Calculated properties

Within DFT (LDA), Ge3Si [C2/m] (+1% uniaxial strain along [001]) is found to have a theoretical band gap of 0.2 eV.

Within DFT-PBE, Zn2Bi [P6/mmm] is found to have a density of states within about 0.2 eV of the Fermi level of 0.416 states/eV per atom and a mean Fermi velocity of 11.33 10⁵ m/s.

HfTiTe4 [P-3m1] was studied in PBE+D3(BJ), where its density equals 7.594 g/cm³, its mean distance to the nearest neighbour equals 2.812 Å, its lattice constant a equals 3.793 Å, its lattice constant c equals 12.93 Å and its mean distance from the Te site to its 3 nearest neighbours equals 2.812 Å.

Within DFT-PBEsol, NaAuSe [P6_3/mmc] is found to have a volume of 23 Å³/atom.

HfN [Fm-3m] (on the lattice of TiN) was studied in DFT (r2SCAN) (remark: without LO-TO splitting), where its highest zone-center phonon frequency equals 692 cm-1.

SnC7 [P-43m] was studied in GFN1-xTB (tight binding), where its hole mass (harmonic mean over directions) equals 0.567 m_e, its shear modulus (Hill average) equals 184.3 GPa, its Young's modulus (Hill average) equals 471.7 GPa, its elastic constant C11 equals 530.2 GPa and its elastic constant C12 equals 269.9 GPa.

Within GFN1-xTB (tight binding), Ge7Sn [P3m1] is found to have a volume of 25 Å³/atom.

Within DFT-PBE, orthorhombic MgSiN2 [Pna2_1] (-0.5% biaxial strain in the (010) plane) is found to have a mean electron effective mass of 0.35 m_e.

Within DFT (LDA), a freestanding sheet of ZrPI (+1% biaxial strain in its plane) (remark: doubtful) is found to have an electron affinity of 4.9 eV.

Within DFT-PBEsol, Ti2N2O [Cmc21] is found to have an elastic Debye temperature of 414.6 K.

AuCu3Sn4 [C2/m] (-0.8% biaxial strain in the (001) plane) was studied in DFT-PBEsol, where its lattice constant a equals 12.39 Å, its lattice constant b equals 4.159 Å, its lattice constant c equals 7.245 Å, its density equals 9.332 g/cm³, its mean distance to the nearest neighbour equals 2.580 Å and its shortest distance from Cu to its first shell of neighbours equals 2.484 Å.

Ca2V3O8 [C2/m] was studied in DFT (r2SCAN), where its largest spin moment on one atom equals 1.030 μB.

Pb3Ge7C2 [Cm] was studied in DFT (r2SCAN), where its volume equals 23 Å³/atom.

Mg3ZnO4 [Pmmm] (-1% uniaxial strain along [100]) was studied in rigid-ion Morse (force field), where its volume equals 9 Å³/atom.

WMo2S6 [Cm] (-0.75% uniaxial strain along [010]) was studied in PBE+D3(BJ), where its longest distance from Mo to its first shell of neighbours equals 2.410 Å and its mean transverse strain equals 0.160 %.

Within DFT-PBEsol, rock-salt AgCl [Fm-3m] is found to have a bulk modulus of 57 GPa. Measurements on AgCl (Fm-3m) find a bulk modulus of 43.9 GPa.

Si2SnGe [P-4m2] was studied in WC, where its formation energy equals 0.1 eV/atom.

Within PET-OMat-S (machine-learned potential), Ba2F2ClI [P4mm] is found to have a volume of 29 Å³/atom.

MoSSe [P-6m2] (+0.75% biaxial strain in the (0001) plane) was studied in SevenNet-0+D3(BJ) (machine-learned potential), where its volume equals 19 Å³/atom.

Within DFT-PBEsol, wurtzite LiF (remark: without LO-TO splitting) is found to have a highest zone-center phonon frequency of 532 cm-1. In the lab, LiF (Fm-3m) shows a highest zone-centre phonon of 305.2 cm⁻¹.

Cs2S3 [Cmc2_1] was studied in r2SCAN+rVV10, where its hole mass (harmonic mean over directions) equals 3.190 m_e.

Within DFT-PBEsol, Ga4Al2P3As3 [P3m1] (+1% uniaxial strain along [11-20]) is found to have a theoretical smallest direct gap of 0.674 eV.

Within rVV10, Rb2CaH4 [I4/mmm] (-3% biaxial strain in the (110) plane) is found to have a lowest optical phonon at the zone centre (negative if imaginary) of 58.26 cm⁻¹.

Within DFT (LDA), Ge2SSe [Pmn2_1] is found to have an energy relative to the Pm order of 0.885 meV/atom.